FrAsN<sub>2</sub> in Fd-3m | PBEsol | atomic volume 17.3 Å3/atom
Ru<sub>2</sub>Ni in P-3m1, +0.8% biaxial strain in the (0001) plane | TM | atomic volume 12.9 Å3/atom
YSc<sub>2</sub>InN<sub>4</sub> in P4mm, +2.25% biaxial strain in the (001) plane | r²SCAN | atomic volume 13.0 Å3/atom
MnGa4 in Im-3m, +1% biaxial strain in the (001) plane | r²SCAN+rVV10 | atomic volume 17.3 Å3/atom
strontium peroxide in Pna2<sub>1</sub> | AM05 | atomic volume 14.8 Å3/atom; vs measured: SrO2 (I4/mmm): volume = 13.76 Å³/atom (diffraction)
CaMg<sub>2</sub>La in Fm-3m | PET-OMAD-S (machine-learned potential) | atomic volume 30.1 Å3/atom
Hg₄SSeTe₂ in Amm2, #38 | r²SCAN50 | atomic volume 30.3 Å3/atom
YAuInGa<sub>4</sub> in P4/mmm | r²SCAN | atomic volume 20.2 Å3/atom
NaGeAs in R3m | MS2 | atomic volume 23.4 Å3/atom
ScTi<sub>2</sub>Si<sub>2</sub> in P4/mbm | PET-MAD-S 1.6 (machine-learned potential) | atomic volume 16.4 Å3/atom
CuAu-ordered Ga<sub>0.5</sub>Al<sub>0.5</sub>As in P-4m2 | LDA | atomic volume 22.6 Å3/atom
ZnInGaSe<sub>3</sub>Te in P1 | r²SCAN | atomic volume 27.8 Å3/atom
LaScCu₂O₄ in P3̄m1 | MACE-MPA-0+D3(BJ) (machine-learned potential) | atomic volume 15.5 Å3/atom
YTiO in P4/nmm | MACE-MPA-0 (machine-learned potential) | atomic volume 15.7 Å3/atom
Au<sub>3</sub>BiSe<sub>4</sub> in I-42m | PBEsol | atomic volume 27.0 Å3/atom
RbZnAs in P6<sub>3</sub>/mmc | r²SCANh | atomic volume 28.3 Å3/atom